First-principles data

Calculations on L12 VPt<sub>3</sub> with DFT-PBEsol yield a volume of 14.5 Å^3/atom. Measurements on it find a volume of 14.49 Å³/atom (diffraction).
With DFT (LDA), we obtain for K<sub>3</sub>ScCl<sub>6</sub> [Fm-3m, #225] (remark: doubtful) a reciprocal of the direction-averaged inverse hole effective mass of 2.132 m0.
Calculations on perovskite cesium cadmium fluoride ((111) in-plane biaxial strain of +1%) with DFT-PBEsol yield an effective mass of electrons of 0.40 m0.
With DFT-PBEsol, we obtain for RuMn3O8 [Pm] (+1.6% uniaxial strain along [100]) (remark: not the ground state; doubtful) a density of electronic states g(E) within roughly 0.4 eV on either side of the Fermi level of 0.255 states/eV per atom, a near-E<sub>F</sub> spin polarization of 31.67 % and a largest local spin magnetic moment μ<sub>spin</sub> of 2.460 Bohr magnetons.
Calculations on tetragonal La<sub>2</sub>CoO<sub>4</sub> [I4/mmm, #139] (-1% uniaxial strain parallel to [100]) with DFT-PBE yield a volume of 13.4 Å^3/atom. In the lab, unstrained La2CoO4 (Cmce) shows a volume of 13.50 Å³/atom (diffraction).
With PBEsol+SOC, we obtain for La<sub>3</sub>AlC [Pm-3m, #221] ((001) in-plane biaxial strain of -3%) (remark: doubtful: the k-mesh, or the interpolation on it, may be too coarse) a density of electronic states g(E) within roughly 0.2 eV on either side of the Fermi level of 0.741 states/eV per atom.
Calculations on BeHgZn2Te4 [Pm] ((001)-plane biaxial strain: +4.5%) with DFT-PBEsol yield a distance from mercury to the furthest atom in its first coordination sphere of 2.830 angstrom and a relative change in the (001) interplanar spacing of -3.269 %.
Calculations on Mn2AsP2 [P63/mmc] (+2.25% biaxial strain in the (11-20) plane, other dimensions held) with optB88-vdW yield a density of electronic states g(E) within roughly 0.2 eV on either side of the Fermi level of 0.740 states/eV per atom.
Calculations on LaBi<sub>3</sub>O<sub>8</sub> [Cm, #8] ((100) in-plane biaxial strain of +4.5%) with MACE-MPA-0 (machine-learned potential) yield an E<sub>strain</sub> of 28.70 meV per atom and a half-trace of the in-plane stress tensor (compression negative) of 5.615 GPa.
With DFT-r2SCAN, we obtain for ZrVO4 [Pnna] a total magnetic moment per atom of 0.17 μ_B/atom.
Calculations on Nb<sub>4</sub>C<sub>2</sub>PS [P-6m2, #187] ((0001) in-plane biaxial strain of -1.2%) with DFT-PBE yield a volume of 13.6 Å^3/atom.
Calculations on ordered TiSnS<sub>2.5</sub>Se<sub>1.5</sub> [Pm, #6] (-2.4% uniaxial strain parallel to [100]) with r2SCAN+rVV10 (remark: doubtful: the average over energy may be far from the value at the Fermi level itself, and can even change the other way) yield a density of electronic states g(E) within roughly 0.4 eV on either side of the Fermi level of 0.202 states/eV per atom.
With rev-vdW-DF2, we obtain for PbSiCSn [R3m] (at 3 GPa) a volume change of -4.378 %.
Calculations on SrMg2Bi2 [P-3m1] with DFT-PBE yield a reciprocal of the direction-averaged inverse hole effective mass of 0.082 m0.
With DFT-PBE, we obtain for lanthanum yttrium oxide [P-3m1, #164] (shear strain of +1.12% between the [11-20] and [1-100] directions) an E<sub>strain</sub> of 0.215 meV per atom and a shearing stress (τ) of 0.400 GPa.
With rev-vdW-DF2, we obtain for ScGe<sub>2</sub>SbTe<sub>5</sub> [P3m1, #156] ((0001) in-plane biaxial strain of -3%) a cell parameter a of 4.088 angstrom, a c-axis lattice parameter of 17.47 angstrom, a D<sub>calc</sub> of 6.239 g/cm³, an average nearest-neighbor distance of 2.901 angstrom, a shortest Te–X distance (X in the first shell) of 2.862 angstrom and a distance from tellurium to the furthest atom in its first coordination sphere of 3.254 angstrom.
Calculations on ordered Sn<sub>0.5</sub>Ge<sub>0.5</sub> [P6<sub>3</sub>mc, #186] with DFT-r2SCAN yield a cell parameter a of 4.317 angstrom, a c-axis lattice parameter of 7.119 angstrom, a D<sub>calc</sub> of 5.531 g/cm³ and an average nearest-neighbor distance of 2.649 angstrom.
Calculations on AlBN2 [R3m] (+2% biaxial strain in the (0001) plane) with DFT-r2SCAN (remark: without LO-TO splitting) yield a highest Γ-point phonon frequency of 1022 cm-1.
With RPBE+D3, we obtain for 2H-zinc sulfide a calculated band gap E<sub>g</sub> of 2.22 eV. As measured, it has a band gap of 3.91 eV (2H, 2 K, gap at Gamma).
With DFT-PBE, we obtain for Hf<sub>2</sub>WTi<sub>2</sub>N<sub>5</sub> [Imm2, #44] a density of electronic states g(E) within roughly 0.2 eV on either side of the Fermi level of 0.474 states/eV per atom.
Calculations on Al3Fe [Pm-3m] (-3.6% biaxial strain in the (110) plane) with PET-OMAD-S (machine-learned potential) yield an E<sub>strain</sub> of 28.07 meV per atom and a half-trace of the in-plane stress tensor (compression negative) of -9.672 GPa.
With DFT-PBEsol, we obtain for a two-dimensional (2D) nanosheet of W<sub>3</sub>S<sub>4</sub>Se<sub>2</sub> an ionization potential of 5.50 eV.
Calculations on Ni3Cu3Sn2 [Pm] with DFT-PBEsol yield a density of electronic states g(E) within roughly 0.2 eV on either side of the Fermi level of 0.500 states/eV per atom.
With PBE+U, we obtain for InMn<sub>3</sub>Al<sub>2</sub>O<sub>9</sub> [Cmc2<sub>1</sub>, #36] a heat of formation of -2.32 eV atom⁻¹.
Calculations on zinc-blende CuCl [F-43m] (-1% uniaxial strain along [001]) with DFT-PBEsol (remark: without LO-TO splitting) yield a highest Γ-point phonon frequency of 170 cm-1. Experimentally, unstrained CuCl (F-43m) has a highest zone-centre phonon of 173 cm⁻¹ (single crystal, 80 K, Raman).
With DFT-PBEsol, we obtain for Fe3Co3Ni2 [Pmmm] (at 6 GPa) a cell parameter a of 3.419 angstrom, a lattice constant b of 3.463 angstrom, a c-axis lattice parameter of 7.015 angstrom, a D<sub>calc</sub> of 9.231 g/cm³, an average nearest-neighbor distance of 2.431 angstrom and a shortest Fe–X distance (X in the first shell) of 2.428 angstrom.
Calculations on TaWNb2P4 [Amm2] (on the lattice of TaWMo2P4) with DFT-r2SCAN yield an average nearest-neighbor distance of 2.458 angstrom and a ⟨d⟩ from the Nb site to its 6 NNs of 2.482 angstrom.
With DFT-PBEsol, we obtain for ω-Ta [P6/mmm] a D<sub>calc</sub> of 16.69 g/cm³, an average nearest-neighbor distance of 2.699 angstrom, a cell parameter a of 4.807 angstrom, a c-axis lattice parameter of 2.699 angstrom and a mean first-shell distance ⟨R⟩ for the Ta site of 2.970 angstrom. Experiment gives Ta (cubic, Im-3m) a density of 16.6 g/cm³.
Calculations on ordered AlP<sub>0.25</sub>As<sub>0.5</sub>Sb<sub>0.25</sub> [R3m, #160] with HSEsol yield a calculated minimum direct energy gap of 1.488 eV.
Calculations on SnSi<sub>5</sub>Ge<sub>6</sub> [C2, #5] ((010) in-plane biaxial strain of -2%) with PET-MAD-S 1.6 (machine-learned potential) yield a softest optical mode frequency at q = 0 (negative if unstable) of 76.87 cm-1.
Calculations on BaSnO<sub>2</sub>S [P4/mmm, #123] (at 3 GPa) with DFT-PBE (remark: doubtful) yield a density of electronic states g(E) within roughly 0.2 eV on either side of the Fermi level of 0.078 states/eV per atom.
Calculations on silver indium selenide [I4<sub>1</sub>/amd, #141] with DFT-PBEsol yield a density of electronic states g(E) within roughly 0.2 eV on either side of the Fermi level of 0.258 states/eV per atom and an E − E(I-42d) of 52.69 meV per atom.